DFT results

| Formula | Space group | System | Theory | Remark | Formation energy per atom [eV/atom] | expt. |
|---|---|---|---|---|---|---|
| trigonal ordered MoS<sub>0.5</sub>Se<sub>1.5</sub> | P-3m1 | P-3m1 order with 20% unlike pairs | MS2 | doubtful: it includes the strain energy of another functional's geometry | -0.7 | - |
| tetragonal NbCo<sub>2</sub>Al | P4/mmm | - | PBE | - | -0.4 | - |
| zinc-blende ZnS | F-43m | - | r²SCAN | doubtful: it includes the strain energy of another functional's geometry | -1.0 | formation enthalpy = -49.2 kcal/mol (zinc blende, 298 K) |
| NbReGe2Si2 | Cm | - | MACE-MPA-0 (machine-learned potential) | - | -0.3 | - |
| rhombohedral ordered NaCl<sub>0.5</sub>Br<sub>0.5</sub> | R-3m | - | PBE | - | -1.8 | - |
| hexagonal GaP | P-6m2 | - | PET-OMat-S (machine-learned potential) | doubtful: it includes the strain energy of another functional's geometry | 0.0 | GaP (F-43m): formation enthalpy = -103.2 kJ/mol, or -0.5348 eV/atom (298 K, tin solution calorimetry) |
| tetragonal CeTi<sub>2</sub>Sn<sub>2</sub>Sb | P4mm | - | PBE | - | -0.3 | - |
| monoclinic PtNi<sub>3</sub>SiGe<sub>3</sub> | Pm | - | SevenNet-0 (machine-learned potential) | - | -0.4 | - |